MnFeCr$_{4}$S$_{8}$ in #216, -3% uniaxial strain along [110]; PBE (remark: not the ground state); net spin moment: 1.46 μ_B/atom
SnPtS$_{4}$ in #10; LDA; average electron effective mass: 0.51 m₀
alpha-BeSO$_{4}$, at 4 GPa; revPBE; calculated band gap E$_{g}$: 7.39 eV
Ir2Pt2AlAs in P4mm; PBEsol; density of states N(E) averaged over approximately E$_{F}$ ± 0.2 eV: 0.651 states/eV per atom
BaCaSn2O6 in P4/mmm, -1.6% biaxial strain in the (001) plane; rigid-ion Morse (force field); energy relative to the unstrained structure: 7.343 meV/atom; average in-plane stress (σ$_{xx}$ + σ$_{yy}$)/2 (tensile > 0): -5.660 GPa
Pb$_{2}$SrIrO$_{6}$ in #225, at 12 GPa; PBEsol; density of states N(E) averaged over approximately E$_{F}$ ± 0.2 eV: 0.513 states/eV per atom
ordered MgBr$_{1.5}$I$_{0.5}$ in #156, at 1 GPa; GW (G0W0@LDA); calculated band gap E$_{g}$: 4.74 eV
NaBS$_{2}$ in #26; HSE06@PBE; calculated band gap E$_{g}$: 1.43 eV
Heusler LuCu$_{2}$In; PBEsol; atomic volume: 16.7 Å³ per atom [measured: volume 17.24 Å³/atom (diffraction)]
SrPbTi2O6 in I4mm; PBE (remark: doubtful); average electron effective mass: 0.73 m₀
Hf$_{2}$TiNbN$_{4}$ in #31, -1% biaxial strain in the (001) plane; PET-OMAD-S (machine-learned potential); energy relative to the unstrained structure: 3.594 meV/atom; average in-plane stress (σ$_{xx}$ + σ$_{yy}$)/2 (tensile > 0): -5.487 GPa
SrAl2SnO6 in R32; PBEsol; average electron effective mass: 0.26 m₀